First-principles data

According to MS-PBEl, Cu₂HgSnSe₃Te in Cm (-0.5% biaxial strain in the (010) plane) has a calculated VBM–CBM gap of 0.00 eV.

At the AM05 level, InAl₃P₂Sb₂ in Cmm2 shows a directional harmonic mean hole mass ⟨1/mh*⟩⁻¹ of 0.323 m₀.

According to HSE, Ga2O3 in Ia-3 (remark: without LO-TO splitting) has a highest phonon wavenumber at q = 0 (without LO–TO splitting) of 729 cm^-1. Measurements on Ga2O3 (monoclinic beta, C2/m) find a highest zone-centre phonon of 766.9 cm⁻¹ (single crystal, 293 K, polarized micro-Raman).

At the r²SCAN level, Pb₂CdS₂Se in Cm (remark: doubtful) shows a directional harmonic mean hole mass ⟨1/mh*⟩⁻¹ of 0.528 m₀.

At the vdW-DF-C09 level, Hf2V3Cu in R-3m (on the lattice of Hf2V3Pt) shows a DOS within ~0.2 eV of EF of 1.139 states/eV per atom.

At the OFR2 level, V₂WRh in P4/mmm (on the lattice of Ti2WRh) shows a calculated VBM–CBM gap of 0.00 eV.

According to PBEsol+SOC, MoMn₂Si in Fm-3m has a calculated VBM–CBM gap of 0.00 eV.

At the AM05 level, MgZn₃Se₂Te₂ in Pm shows a ΔHf of -0.56 eV per atom.